Calculated properties

cubic perovskite LaAlO3, +2.4% biaxial strain parallel to (111) by DFT (PBEsol) => computed smallest direct gap 3.307 eV; vs observed: unstrained LaAlO3 (R-3c): band gap 5.6 eV (single crystal, optical measurement)
AlB2N3 (space group Cm) by GW (G0W0@PBE) => computed smallest direct gap 4.540 eV
μ-phase Ta7Fe6, -0.8% biaxial strain parallel to (0001) by CHGNet 0.3.0 (machine-learned potential) => energy relative to the unstrained cell 1.013 meV/atom, mean in-plane stress, positive in tension -1.357 GPa
ordered Pt2Ge0.25Si0.75 (space group P2/m), +1% (001) biaxial strain, out-of-plane dimension fixed by DFT-LDA => density of states within about 0.4 eV of the Fermi level 0.273 states/eV per atom
Ba3ZrHf2O9 (space group P4/mmm) by DFT (PBE) => formation energy -3.4 eV/atom
TiPS3 (space group C2/m) by hybrid DFT (HSE06) => computed band gap 0.0 eV
LaLuO3 (space group P3m1) by DFT (PBEsol) => density 8.522 g/cm³, mean distance to the nearest neighbour 2.255 Å, lattice constant a 3.729 Å, lattice constant c 5.855 Å, mean distance from the La site to its 7 nearest neighbours 2.456 Å
N2OI (space group R-3m) by DFT-LDA => formation energy 1.4 eV/atom
Sn4S7Se (space group Cm), -1.5% biaxial strain in the (100) plane by PBE+D3(BJ) (remark: doubtful) => mean electron effective mass 0.37 m_e
Hf2Si3C5 (space group P3m1) by PET-OMat-S (machine-learned potential) => formation energy -0.1 eV/atom
CrTiHfN3 (space group P3m1), -1% biaxial strain in the (0001) plane by SevenNet-0 (machine-learned potential) => energy relative to the unstrained cell 2.445 meV/atom, mean in-plane stress, positive in tension -3.803 GPa
rock salt CaS, applied [110]–[001] shear of +6.75% by GW (G0W0@PBE) => computed band gap 4.0 eV; vs observed: unstrained CaS (Fm-3m): band gap 4.41 eV
zinc blende GeC (space group F-43m), -1% biaxial strain parallel to (001) by MACE-MPA-0 (machine-learned potential) => volume 12 Å³/atom
MgSiN2 (space group R3m), +3% biaxial strain parallel to (0001) by DFT-LDA => computed band gap 1.4 eV; vs observed: unstrained MgSiN2 (wurtzite-type superstructure, orthorhombic, Pna21): band gap 5.6 eV (powder, X-ray absorption and emission spectroscopy)
Chevrel phase Mo6InS8, -1.5% biaxial strain parallel to (0001) by PET-OMat-S (machine-learned potential) => volume 19 Å³/atom
ordered FeS0.5Se0.5 (space group P4mm) by PBE+D3(BJ) (remark: doubtful) => computed band gap 0.0 eV
CrTiVN3 (space group P-3m1) by PET-OMat-S (machine-learned potential) => shear modulus (Hill average) 130.4 GPa, Young's modulus (Hill average) 333.5 GPa, elastic constant C11 423.4 GPa, elastic constant C12 162.0 GPa, elastic constant C13 183.6 GPa, elastic constant C33 360.6 GPa
berlinite (AlPO4) (space group P3121), -0.8% biaxial strain in the (11-20) plane by DFT (PBE) => volume 14 Å³/atom; vs observed: unstrained AlPO4 (P3121): volume 12.89 Å³/atom (diffraction)
LiLa2RuO6 (space group P21/c), +0.75% biaxial strain in the (100) plane by DFT (PBE) (remark: not the ground state) => computed band gap 0.4 eV
CoRhAl2 (space group P4/mmm) by DFT (PBEsol) => computed band gap 0.0 eV
TaCr3Si4 (space group R3), uniaxial [0001] strain of +3% by DFT (r2SCAN) => density of states within about 0.2 eV of the Fermi level 0.815 states/eV per atom
Y2O2Se (space group P-3m1) by HSE06@PBE => computed band gap 3.2 eV
Mn2Rh2SbBi3 (space group Pm) by DFT (PBE) => net magnetic moment 0.0 μB/atom
1T-HfS2 (space group P-3m1), +1% biaxial strain parallel to (0001) by PBE+D3(BJ) => volume 22 Å³/atom